Simulation summary

| formula | space group | system | functional | volume [Å³ per atom] | measured |
|---|---|---|---|---|---|
| Mn-Pt-Ni compound MnPtNi6 | P4/mmm | uniaxial [110] strain of -1% | MACE-MPA-0 (machine-learned potential) | 11.8 | - |
| YSi2TaO8 | I-4 | - | DFT (PBE) | 10.2 | - |
| lanthanum silver oxide (LaAgO2) | R-3m | uniaxial [0001] strain of +2% | DFT (LDA) | 18.8 | - |
| Zn7SeTe6 | R-3m | - | DFT (PBE) | 23.3 | - |
| GeO6Ti2 | C2 | - | SevenNet-l3i5 (machine-learned potential) | 18.4 | - |
| MgS3Se3Zn5 | Pm | - | MACE-MPA-0 (machine-learned potential) | 22.5 | - |
| Mo-Ru compound MoRu | R-3m | - | DFT (PBEsol) | 14.4 | - |
| CeMg | Pm-3m | +2.4% uniaxial strain along [001] | MS2 | 26.9 | unstrained CeMg (Pm-3m): volume = 29.61 Å³/atom (diffraction) |